Computed values

Calculations on NbP (space group Fm-3m) with rSCAN yield a density of states within about 0.2 eV of the Fermi level of 0.671 states/eV per atom.
Calculations on 4H-tin disulfide (space group P6₃mc) with PBE+D3 yield a formation energy of -0.43 eV per atom. Experimentally, SnS2 (P-3m1) has a formation enthalpy of -150 kJ/mol (298 K, thermochemical tables).
Calculations on VReIrPt (space group Pmm2) with GGA-PBE yield a volume of 14.4 Å³ per atom.
With DFT-LDA, we obtain for Zr₄Cr₃N₇ (space group C2/m) (-3% uniaxial deformation along [100]) a calculated band gap of 0.00 eV.